{"compound": "rhombohedral BaAs2B2O7", "space_group": "R32", "method": "DFT-PBEsol", "ε_s": 11}
{"compound": "rhombohedral In7P2AsSb4", "space_group": "R3m", "method": "DFT-r2SCAN", "ρ [g cm⁻³]": 5.382, "mean nearest-neighbour distance [Å]": 2.678, "unit-cell parameter a [Å]": 4.462, "unit cell dimension c [Å]": 76.64, "average of the 4 shortest interatomic distances from the In site [Å]": 2.737}
{"compound": "tetragonal ordered Zn0.5Cd0.5Se", "space_group": "P-4m2", "method": "PET-OMat-S (machine-learned potential)", "frequency of the lowest Γ-point optical mode (negative values denote imaginary frequencies) [cm⁻¹]": 39.96}
{"compound": "tetragonal FePd", "space_group": "I4_1/amd", "method": "PET-OMat-S (machine-learned potential)", "volume per atom [Å3/atom]": 14}
{"compound": "MgZnO2", "space_group": "P-6m2", "system": "at 3 GPa", "method": "DFT-PBEsol", "ΔV/V [%]": -1.972}
{"compound": "Ag2CdSiSe4", "space_group": "I-42m", "method": "MS2", "calculated minimum direct band gap [eV]": 0.765}
{"compound": "monoclinic HgZn3S2Se2", "space_group": "Pm", "system": "+2% [100] uniaxial strain", "method": "DFT-HSE06", "calculated minimum direct band gap [eV]": 1.732, "strain energy [meV/atom]": 2.840, "stress along the uniaxial loading direction (positive for tension) [GPa]": 1.987}
{"compound": "hexagonal LiMgBi", "space_group": "P6_3mc", "method": "PET-OMAD-S+D3(BJ) (machine-learned potential)", "enthalpy of formation [eV per atom]": -0.4}
{"compound": "monoclinic Rb2CaThO4", "space_group": "P2/m", "system": "(010) plane strained biaxially by +1.2%", "method": "DFT-r2SCAN", "maximum first-shell bond length around thorium [Å]": 2.383, "out-of-plane strain normal to (010) [%]": -0.584}
{"compound": "monoclinic AgHg2InSeS3", "space_group": "Cm", "method": "MACE-MPA-0+D3(BJ) (machine-learned potential)", "volume per atom [Å3/atom]": 26}
{"compound": "cubic Si4GeC3", "space_group": "P-43m", "method": "HSE03", "D(E) averaged from about 0.2 eV below to about 0.2 eV above E_F [states/eV per atom]": 0.083}
{"compound": "tetragonal SrMgZnGa2", "space_group": "I-4m2", "method": "DFT-PBEsol", "elastic stiffness constant C33 [GPa]": 90.32, "elastic stiffness constant C44 [GPa]": 39.85, "free-carrier plasma energy averaged over all directions [eV]": 5.418, "Drude plasma frequency for light polarized in the basal plane [eV]": 4.879, "ω_p ∥ c [eV]": 6.361, "directionally averaged resistivity–mean free path product [10⁻¹⁶ Ω m²]": 14.03}
{"compound": "orthorhombic Sc4Zn3AgSn4", "space_group": "Imm2", "method": "DFT-HSE06", "volume per atom [Å3/atom]": 20}
{"compound": "tetragonal HfAgCu", "space_group": "P4/nmm", "method": "PET-OMat-S (machine-learned potential)", "remark": "without LO-TO splitting", "ω_max(Γ) [cm⁻¹]": 186}
{"compound": "tetragonal KAlS2", "space_group": "P-4m2", "method": "DFT-r2SCAN", "remark": "doubtful", "directionally averaged hole effective mass (harmonic mean) [m_e]": 1.546}
{"compound": "orthorhombic RbCu2VS4", "space_group": "Ama2", "method": "DFT-r2SCAN", "calculated minimum direct band gap [eV]": 1.395, "expt.": "band gap 1.45 eV (optical measurement)"}
{"compound": "monoclinic Y2C3N6", "space_group": "C2/m", "system": "(001) plane strained biaxially by -2.4%", "method": "DFT-r2SCAN", "frequency of the lowest Γ-point optical mode (negative values denote imaginary frequencies) [cm⁻¹]": 116.3, "orientationally averaged electronic relative permittivity ε_r,∞": 4.324, "n_avg (long-wavelength limit, mean over directions)": 2.079}
{"compound": "monoclinic K2ScSbS4", "space_group": "P2/m", "method": "DFT-PBEsol", "enthalpy of formation [eV per atom]": -1.3}
{"compound": "cubic Ca3AlO", "space_group": "Pm-3m", "method": "SevenNet-0 (machine-learned potential)", "frequency of the lowest Γ-point optical mode (negative values denote imaginary frequencies) [cm⁻¹]": 135.3}
{"compound": "trigonal Hf2N2S", "space_group": "P-3m1", "method": "DFT-PBEsol", "remark": "without LO-TO splitting", "ω_max(Γ) [cm⁻¹]": 627}
{"compound": "tetragonal HfV5W2", "space_group": "I4/mmm", "method": "PET-MAD-S 1.6 (machine-learned potential)", "enthalpy of formation [eV per atom]": 0.0}
{"compound": "orthorhombic Y2IrSi", "space_group": "Amm2", "method": "DFT-r2SCAN", "unit-cell parameter a [Å]": 3.935, "lattice parameter b [Å]": 4.200, "unit cell dimension c [Å]": 10.64, "ρ [g cm⁻³]": 7.516, "mean nearest-neighbour distance [Å]": 2.722}
{"compound": "Cu2ScAlS4", "space_group": "I-42m", "method": "PBE0", "calculated energy gap [eV]": 3.4}
{"compound": "hexagonal Au2B", "space_group": "P6_3/mmc", "method": "DFT-PBEsol", "D(E) averaged from about 0.2 eV below to about 0.2 eV above E_F [states/eV per atom]": 0.320}
{"compound": "rhombohedral YGaCO", "space_group": "R-3m", "method": "DFT-HSE06", "volume per atom [Å3/atom]": 14}
{"compound": "tetragonal ordered In0.25Al0.75P", "space_group": "I4/mmm", "method": "DFT-PBEsol", "volume per atom [Å3/atom]": 17}
{"compound": "rhombohedral In2GaAl2N5", "space_group": "R3m", "system": "+2% [1-100] uniaxial strain", "method": "DFT-PBEsol", "strain energy [meV/atom]": 3.334, "stress along the uniaxial loading direction (positive for tension) [GPa]": 4.280}
{"compound": "monoclinic In3AlP2As2", "space_group": "Cm", "method": "DFT-HSE06", "calculated energy gap [eV]": 1.3}
{"compound": "tetragonal FeZn2Cu", "space_group": "P4/mmm", "method": "DFT-PBEsol", "elastic stiffness constant C12 [GPa]": 41.71, "elastic stiffness constant C13 [GPa]": 126.9, "elastic stiffness constant C33 [GPa]": 181.2, "elastic stiffness constant C44 [GPa]": 93.27, "largest local magnetic moment (spin contribution) [μB]": 2.155, "isotropic Poisson ratio (VRH)": 0.335}
{"compound": "hexagonal Ta3SnPb2Se6", "space_group": "P-62m", "method": "DFT-HSE06", "D(E) averaged from about 0.4 eV below to about 0.4 eV above E_F [states/eV per atom]": 0.351, "G_H [GPa]": 25.43, "VRH Young's modulus [GPa]": 67.12, "largest normal-mode wavenumber at the simulation cell's Brillouin-zone center [cm⁻¹]": 285.1, "mixing energy relative to TaSnSe2 and TaPbSe2 in the P-6m2 structure [meV/atom]": 1.501, "isotropic Poisson ratio (VRH)": 0.320}
{"compound": "SrMg2H6", "space_group": "P-31m", "system": "-2.25% biaxial strain in the (11-20) plane, other dimensions held", "method": "DFT-PBEsol", "calculated energy gap [eV]": 2.6}
{"compound": "Sc2Co4BCSi2", "space_group": "Amm2", "method": "DFT-HSE06", "frequency of the lowest Γ-point optical mode (negative values denote imaginary frequencies) [cm⁻¹]": 137.3}